Computed values

Task: estimate the PBEsol result for TiWGe4 [P4/mmm, no. 123].
Answer: formation enthalpy -0.23 eV atom⁻¹

Q: What does r2SCAN give for TaNbN2 [P-6m2]?
A: The formation enthalpy is -1.33 eV atom⁻¹.

Task: estimate the PBEsol result for Zr3CN [R3m].
Answer: formation enthalpy -1.20 eV atom⁻¹

Task: estimate the PBEsol+D3 result for half-Heusler lithium zinc arsenide [F-43m, no. 216].
Answer: formation enthalpy -0.48 eV atom⁻¹

Q: What does PBE give for Pd2In3 [P-3m1]?
A: The formation enthalpy is -0.46 eV atom⁻¹.
Experimentally, it has a formation enthalpy of -276.2 kJ/mol, or -0.5726 eV/atom (powder, 320 K, liquid-tin solution calorimetry).

Q: What does PBEsol give for Sr2NBr [R-3m]?
A: The formation enthalpy is -1.43 eV atom⁻¹.

Task: estimate the PBEsol result for Ga3NP2 [P3m1, no. 156].
Answer: formation enthalpy -0.25 eV atom⁻¹

Task: estimate the SevenNet-l3i5 (machine-learned potential) result for Hf2CN [P-6m2, no. 187].
Answer: formation enthalpy -1.28 eV atom⁻¹

Task: estimate the PET-OMAD-S (machine-learned potential) result for Hf3MoN4 [P-6m2, no. 187].
Answer: formation enthalpy -1.49 eV atom⁻¹

Task: estimate the rev-vdW-DF2 result for boron nitride [P-6m2, no. 187] (initial structure: P-6m2).
Answer: formation enthalpy -1.35 eV atom⁻¹
When BN (hexagonal, P63/mmc) is measured, the formation enthalpy is -254.4 kJ/mol (298 K).

Q: What does r2SCAN give for Cr3Si-type trimolybdenum silicide?
A: The formation enthalpy is -0.32 eV atom⁻¹.
Experimentally, it has a formation enthalpy of -125.2 kJ/mol (single crystal, 298 K).

Task: estimate the PBE result for CsCl-type SbIn [Pm-3m].
Answer: formation enthalpy 0.11 eV atom⁻¹
Experiment gives SbIn (F-43m) a formation enthalpy of -30.5 kJ/mol, or -0.158 eV/atom (298.15 K).

Q: What does RPBE give for HfNbC2 [P4/mmm, no. 123] (superlattice period 1 + 1)?
A: The formation enthalpy is -0.81 eV atom⁻¹.

Task: estimate the SCAN result for ScMgGe [P6_3/mmc, no. 194] (remark: doubtful: it includes the strain energy of another functional's geometry).
Answer: formation enthalpy -0.51 eV atom⁻¹

Task: estimate the PET-OMAD-S (machine-learned potential) result for MgAl2GeN4 [I-4, no. 82].
Answer: formation enthalpy -1.05 eV atom⁻¹

Task: estimate the r2SCAN result for TaWSi4 [P4/mmm, no. 123].
Answer: formation enthalpy -0.35 eV atom⁻¹